Q: What does LDA give for ordered In0.5Ga0.5P0.5As0.5 (P3m1, trigonal) (biaxially strained by -2.4% in the (0001) plane)?
A: The strain energy per atom is 13.37 meV per atom and the average in-plane normal stress (+ tensile, − compressive) is -3.921 GPa.

Q: What does PBE give for CuAu-I-type PtMn (shear strain of +1.5% between the [100] and [001] directions)?
A: The total magnetic moment per atom is 0.0 Bohr magnetons per atom.

Task: estimate the LDA result for FeCo5Pd2 intermetallic (P3m1, trigonal).
Answer: total magnetic moment per atom 1.4 Bohr magnetons per atom

Q: What does LAK give for TaWMo intermetallic (Fmm2, orthorhombic)?
A: The electronic density of states near the Fermi level (within about 0.2 eV) is 0.475 states/eV per atom and the average band velocity magnitude at EF is 7.125 10⁵ m/s.

Q: What does PBEsol give for Fe2CoNi (P2/m)?
A: The electronic density of states near the Fermi level (within about 0.2 eV) is 1.016 states/eV per atom, the average band velocity magnitude at EF is 2.613 10⁵ m/s, the spin polarization near the Fermi level is -36.24 % and the maximum local spin moment is 2.395 μB.

Task: estimate the RPBE result for WMo2 intermetallic (C2/m, monoclinic) (biaxially strained by -1% in the (001) plane).
Answer: electronic density of states near the Fermi level (within about 0.2 eV) 0.532 states/eV per atom

Q: What does PBE give for Ti4Cu5Ni (P4/mmm)?
A: The spin polarization near the Fermi level is 10.25 %.

Experiment gives In2O3 (Ia-3) an electron mass of 0.3 m_e (density-of-states).
Q: What does PBE give for rhombohedral In2O3?
A: The electron effective mass is 0.16 m_e.

Q: What does PBE0 give for AuAlTeSe (Pmm2, orthorhombic) (under 4 GPa)?
A: The computed Eg^dir is 0.362 eV.

Q: What does AM05 give for InBN2 (P3m1) (remark: without LO-TO splitting)?
A: The highest phonon wavenumber at q = 0 (without LO–TO splitting) is 1137 cm⁻¹.

Q: What does r2SCAN give for In2PSb (R3m) (-0.75% uniaxial strain along [0001])?
A: The electronic density of states near the Fermi level (within about 0.2 eV) is 0.024 states/eV per atom.

Task: estimate the AM05 result for L10 MnPd (P4/mmm) (remark: not the ground state).
Answer: total magnetic moment per atom 2.2 Bohr magnetons per atom

Q: What does r2SCAN give for tetragonal CaTiO3 (I4/mcm) (-3% uniaxial strain along [110], other dimensions held)?
A: The direction-averaged hole mass mh (harmonic mean) is 0.676 m_e, the strain energy per atom is 12.02 meV per atom and the longitudinal stress in uniaxial tension (+) or compression (−) is -11.31 GPa.

Q: What does PBEsol give for ZrSiC2 (P63mc)?
A: The electron effective mass is 0.21 m_e.

Task: estimate the revPBE result for ordered Hf0.5Ti0.5TaSi4 (Pm, monoclinic).
Answer: computed bandgap 0.0 eV

Task: estimate the PBEsol result for yttrium germanide (YGe3) (Cmcm, orthorhombic) (-3% biaxial strain in (001), no Poisson relaxation).
Answer: electronic density of states near the Fermi level (within about 0.2 eV) 0.305 states/eV per atom, strain energy per atom 22.46 meV per atom and average in-plane normal stress (+ tensile, − compressive) -6.439 GPa

Q: What does r2SCAN give for an atomically thin sheet of GeSc2Te4 (remark: doubtful: it includes the strain energy of another functional's geometry)?
A: The heat of formation is -1.0 eV per atom.

Experimentally, CaBr2 (Pnnm) has a density of 3.353 g/cm³ (given as specific gravity) and a = 6.584, b = 6.871, c = 4.342 Å (diffraction, on the paper's own axes).
Task: estimate the PBEsol result for CaCl2-type CaBr2 (Pnnm, orthorhombic).
Answer: theoretical density 3.458 g/cm3, average distance from each atom to its closest neighbor 2.870 Å, cell length a 6.511 Å, cell length b 6.852 Å, c 4.303 Å and ⟨d⟩ from the Br site to its 3 NNs 2.877 Å

Q: What does MACE-MPA-0 (machine-learned potential) give for cobalt nickel silicide (CoNi4Si10) (R-3m, rhombohedral) (uniaxial strain ε = -3% along [0001])?
A: The mean atomic volume is 13 Å3/atom.

Q: What does PET-MAD-S 1.6 (machine-learned potential) give for scandium indium aluminum nitride (Sc2In3AlN6) (Fmmm, orthorhombic) (Fmmm chemical order, 67% hetero-pairs)?
A: The heat of formation is -0.8 eV per atom.

Q: What does PBEsol give for Na2SrSiS4 (P-42c, tetragonal)?
A: The direction-averaged hole mass mh (harmonic mean) is 1.258 m_e and the total-energy difference E − E(ordered I-42m) is 106.5 meV per atom.

Q: What does PET-OMAD-S (machine-learned potential) give for ordered Sn0.2Ge0.4Si0.4 (R3m, rhombohedral)?
A: The heat of formation is 0.1 eV per atom.

Q: What does r2SCAN give for indium gallium aluminum nitride (InGa2Al3N6) (Cm, monoclinic) (uniaxial ε_[001] = +1%, ε⊥ = 0)?
A: The average distance from each atom to its closest neighbor is 1.919 Å, the shortest N–X distance (X in the first shell) is 1.856 Å and the maximum first-shell bond length around nitrogen is 2.164 Å.

Q: What does r2SCAN give for NiCoPtAl3 intermetallic (P4mm, tetragonal)?
A: The electronic density of states near the Fermi level (within about 0.2 eV) is 0.449 states/eV per atom.

Measurements on unstrained BN (P63/mmc) find a volume of 9.04 Å³/atom (diffraction).
Task: estimate the r2SCAN+rVV10 result for BN (P63/mmc, hexagonal) (biaxially strained by -1% in the (0001) plane).
Answer: mean atomic volume 9 Å3/atom

Q: What does WC give for ordered Nb0.25Ta0.75O2 (C2/m, monoclinic) (remark: doubtful: the average over energy may be far from the value at the Fermi level itself, and can even change the other way)?
A: The electronic density of states near the Fermi level (within about 0.4 eV) is 0.417 states/eV per atom.

Task: estimate the PBE result for Ga3Ni3P4Cl4 (Imm2, orthorhombic).
Answer: mean atomic volume 19 Å3/atom

As measured, LaAlO3 (R-3c) has a band gap of 5.6 eV (single crystal, optical measurement).
Task: estimate the BLYP+D4 result for cubic LaAlO3 (Pm-3m).
Answer: computed Eg^dir 3.840 eV

Q: What does PET-OMAD-S (machine-learned potential) give for SnGe2Se3 (Cm, monoclinic) (shear strain of +4.5% between the [001] and [010] directions)?
A: The strain energy per atom is 1.350 meV per atom and the σ_shear is 0.385 GPa.

Task: estimate the r2SCAN result for WO3 (Pm-3m) (-3% uniaxial strain along [110], other dimensions held).
Answer: strain energy per atom 18.11 meV per atom and longitudinal stress in uniaxial tension (+) or compression (−) -13.84 GPa

When InSb (zincblende, F-43m) is measured, the shear modulus is 24.2 GPa (isotropic polycrystal average) and the Young's modulus is 61.9 GPa (isotropic polycrystal average).
Task: estimate the LDA result for wurtzite InSb (remark: doubtful).
Answer: Hill-averaged shear modulus GH 20.11 GPa, isotropic Young's modulus in the Voigt–Reuss–Hill (VRH) scheme 52.75 GPa, C11 75.30 GPa, C12 38.37 GPa, C13 25.62 GPa and C33 90.61 GPa

When AlP (F-43m) is measured, the formation enthalpy is -39.3 kcal/mol (298 K).
Task: estimate the LDA result for rocksalt AlP (Fm-3m, cubic).
Answer: heat of formation -0.4 eV per atom